Simulation summary

MoF5 (C2/m) by HSE06+D3 (remark: D3 may have made this false) => length of lattice vector a 9.560 Å, unit-cell edge length b 14.209 Å, unit-cell edge length c 5.147 Å, lattice angle β 95.53 °; vs observed: a = 9.472, b = 14.12, c = 5.086 Å (single crystal, 100 K, single-crystal XRD, on the paper's own axes)
alpha-Rh2O3, at the r2SCAN geometry by HLE17 => calculated E_g 1.00 eV; vs observed: optical gap 1.22 eV (Rh2O3-I, corundum, indirect, weak transition near 830 nm, reflectance)
MgB4 (Pnma) by PET-OMat (a learned potential that was trained on PBE), at its own relaxed structure and not DFT's => mean atomic volume 9.0 Å³/atom; vs observed: volume 9.04 Å³/atom (diffraction)
rock-salt LaP, structure from r2SCAN with the rVV10 vdW correction by HSE => calculated E_g 0.14 eV